{"compound": "V₂GaSi (vanadium gallium silicide)", "space_group": "P6₃/mmc, No. 194", "method": "r²SCAN", "cell volume per atom [Å³ per atom]": 15.0}
{"compound": "intermetallic Cr₂Pd₂AgAu₃", "space_group": "Fmmm, No. 69", "method": "PBEsol", "cell volume per atom [Å³ per atom]": 15.6}
{"compound": "Ta₄AlGe (tantalum aluminum germanide)", "space_group": "I422, No. 97", "method": "r²SCAN", "cell volume per atom [Å³ per atom]": 16.8}
{"compound": "Y₃O₄At", "space_group": "P4/mmm, No. 123", "method": "PET-MAD-S 1.6 (machine-learned potential)", "cell volume per atom [Å³ per atom]": 18.3}
{"compound": "UPdSb₂ (uranium palladium antimonide)", "space_group": "P4/nmm, No. 129", "method": "PBEsol", "cell volume per atom [Å³ per atom]": 21.8}
{"compound": "intermetallic NiAgCu₂Al₆", "space_group": "P3m1, No. 156", "method": "r2SCAN+rVV10", "cell volume per atom [Å³ per atom]": 14.9}
{"compound": "PbCd₂SnTe₄ (lead cadmium tin telluride)", "space_group": "Pmmm, No. 47", "method": "LDA", "cell volume per atom [Å³ per atom]": 28.6}
{"compound": "B-V2O5", "space_group": "C2/c", "method": "r²SCAN", "cell volume per atom [Å³ per atom]": 10.2, "observed": "V2O5 (Pmmn): volume = 12.65 Å³/atom (diffraction)"}